Computed values

[rev-vdW-DF2] AlB4As5 [R3m, rhombohedral]: volume = 15.6 Å³ per atom
[revPBE] Na6SbBi [P-6m2, hexagonal], +1% [0001] uniaxial strain: volume = 32.3 Å³ per atom
[DFT (PBE)] SnNb3 [Pm-3m, cubic]: volume = 19.1 Å³ per atom [experiment: SnNb3 (Pm-3n): volume = 18.64 Å³/atom (diffraction)]
[DFT (LDA)] ZnCoSe2 [Cm, monoclinic]: net moment = 0.00 μB per atom
[DFT (r2SCAN)] InSn [Cmme], -4.5% biaxial strain in the (100) plane: computed band gap = 0.00 eV [experiment: unstrained InSn (phase not stated): band gap = 0 eV (a metal, no gap)]
[DFT (PBE)] cubic BAs [F-43m, cubic]: volume = 14.0 Å³ per atom [experiment: volume = 13.63 Å³/atom (diffraction)]
[PET-OMat-S (machine-learned potential)] InZnLu6C2 [P4/mmm, tetragonal], sheared by +0.75% between the [001] and [110] axes: energy relative to the unstrained cell = 0.209 meV/atom, shear stress = 0.430 GPa
[PBE+U] CoAg2Si2O6 [Fdd2, orthorhombic]: lattice constant a = 7.773 Å, lattice constant b = 21.65 Å, lattice constant c = 7.374 Å
[DFT (PBE)] Pt2ZrTiS8, sheet: hole mass (harmonic mean over directions) = 0.605 m_e
[r²SCAN+rVV10] Ag2NiMn [P4/mmm, tetragonal] (remark: doubtful: it includes the strain energy of another functional's geometry): energy of formation = 0.21 eV per atom
[PW91] TiSiC2 [P6_3mc, hexagonal]: hole mass (harmonic mean over directions) = 0.593 m_e
[PET-OMAD-S (machine-learned potential)] NbTaTi2N4 [R3m, rhombohedral], (0001)-plane biaxial strain: +0.8%: energy relative to the unstrained cell = 1.374 meV/atom, mean in-plane stress, positive in tension = 2.712 GPa
[HSE06@PBE] corundum-type Ga2O3, (0001)-plane biaxial strain: +2.4%: computed smallest direct gap = 4.083 eV [experiment: unstrained Ga2O3 (corundum, R-3c): smallest direct gap = 5.32 eV]
[HSE06@PBE] Ge3N4 [I-43d], +1.2% uniaxial strain along [110]: computed smallest direct gap = 3.256 eV
[DFT (PBE)] InSc2 [P6_3/mmc, hexagonal], constrained to the Y2In lattice: density of states within about 0.2 eV of the Fermi level = 1.476 states/eV per atom
[WC] TaNbC2 [P4/mmm], +1.5% biaxial strain in the (110) plane: density of states within about 0.2 eV of the Fermi level = 0.340 states/eV per atom, mean Fermi velocity = 8.499 10⁵ m/s